When AlB3N4 in Pmm2, No. 25 is calculated with GFN1-xTB (tight binding) (remark: doubtful: it relaxed to a cell whose proportions differ from the given one's by over 8%), the theoretical bandgap energy is 0.6 eV.
We ran r2SCANh on Sr2HfZrO6 in P4/m, No. 83 (in the unit cell of Sr2HfTiO6) and found that its theoretical bandgap energy is 5.0 eV.
We ran r2SCAN0 on La2ZnZrO6 in R-3, No. 148 and found that its theoretical bandgap energy is 6.8 eV.
We ran optB88-vdW on Hf2Zr3Ti3Si8 in Pmm2, No. 25 (under 9 GPa pressure) and found that its theoretical bandgap energy is 0.0 eV.
We ran HSE06@PBE on CsRbLi4Cl6 in C2/m, No. 12 and found that its theoretical bandgap energy is 6.4 eV.
We ran PBE+D3(BJ) on InGaSe2 in R3m and found that its theoretical bandgap energy is 0.3 eV.
When WMoTe4 in P-6m2 is calculated with GW (G₀W₀@PBE), the theoretical bandgap energy is 1.0 eV.
When SnGeSiN4 in Pm, No. 6 is calculated with HSE06@PBE, the theoretical bandgap energy is 2.8 eV.
When Sr2Sn2O5Te in I422, No. 97 (under 2 GPa pressure) is calculated with DFT-PBEsol, the theoretical bandgap energy is 0.0 eV.
When CdPbS2 in Pmmn, No. 59 (in the unit cell of MgPbS2) is calculated with DFT-PBEsol, the theoretical bandgap energy is 0.4 eV.
We ran rev-vdW-DF2 on HfSnS4 in Cmmm, No. 65 (+0.75% strain applied along the [100] axis) and found that its theoretical bandgap energy is 0.0 eV.
When zirconium disilicide (ZrSi2) in I4/mmm, No. 139 is calculated with DFT-PBEsol, the theoretical bandgap energy is 0.0 eV. In experiments on ZrSi2 (Cmcm), the band gap is 0 eV (metallic, no gap).
We ran DFT-PBE on BiAlO3 in R3m (+3% biaxial strain in the (0001) plane, other dimensions held) and found that its theoretical bandgap energy is 2.6 eV.
When ZrSSe in P3m1, No. 156 is calculated with optB88-vdW, the theoretical bandgap energy is 0.6 eV. Experimentally, ZrSSe (alloy, P-3m1) has a band gap of 1.32 eV (optical absorption).
We ran DFT-r2SCAN on ordered GeS0.4Se0.6 in Immm, No. 71 (under 2 GPa pressure) and found that its theoretical bandgap energy is 0.0 eV.
When Au3PS3 in R3c, No. 161 is calculated with MS2, the theoretical bandgap energy is 2.0 eV.
When ordered W0.25Mo0.75S2 in Pmm2, No. 25 ((010) in-plane biaxial strain of -1%) is calculated with HSE06@PBE, the theoretical bandgap energy is 1.3 eV.
We ran HSE06@PBE on Li2SbNbO6 in R-3, No. 148 (uniaxial strain ∥ [11-20]: +2%, transverse dimensions constant) and found that its theoretical bandgap energy is 4.6 eV.
When AgPdNi2Si4 in Pm is calculated with DFT-r2SCAN, the theoretical bandgap energy is 0.0 eV.
We ran WC on TaCrN2 in P3m1, No. 156 (ferromagnetic) and found that its theoretical bandgap energy is 0.0 eV.
We ran HSE06@PBE on In2GaAlO6 in R3, No. 146 (+1.5% strain applied along the [11-20] axis) and found that its theoretical bandgap energy is 3.7 eV.
When B1 lanthanum nitride ([110], [001] shear strain component = +1.5%) is calculated with DFT-PBEsol, the theoretical bandgap energy is 0.0 eV.
We ran DFT (LDA) on SrVS3 in P6_3/mmc, No. 194 and found that its theoretical bandgap energy is 0.0 eV.
When orthorhombic perovskite BTO is calculated with DFT-PBE, the theoretical bandgap energy is 2.4 eV. Experiment gives BaTiO3 (tetragonal perovskite) a band gap of 3.2 eV (approximate value).
When Na3BrI2 in P4/mmm, No. 123 is calculated with HSE06@PBE, the theoretical bandgap energy is 3.0 eV.
We ran rVV10 on Zn6P3BrCl2 in P31m, No. 157 and found that its theoretical bandgap energy is 0.0 eV.
When Bi2RuFeO6 in C2/m, No. 12 (under 1.5 GPa pressure) is calculated with HSE03, the theoretical bandgap energy is 0.0 eV.
When InGa2As3 in Imm2, No. 44 (under 0.5 GPa pressure) is calculated with DFT-HSE06, the theoretical bandgap energy is 1.0 eV.
We ran RPBE on GaAl5N6 in P3m1 and found that its theoretical bandgap energy is 3.7 eV.
When cubic perovskite PZO is calculated with DFT-HSE06, the theoretical bandgap energy is 3.5 eV.
We ran DFT-PBEsol on CaZnO2 in R-3m, No. 166 and found that its theoretical bandgap energy is 2.8 eV.
We ran DFT-r2SCAN on Heusler VFe2Al (-4.5% strain applied along the [001] axis) (remark: doubtful: so small a gap may close between the k-points) and found that its theoretical bandgap energy is 0.1 eV.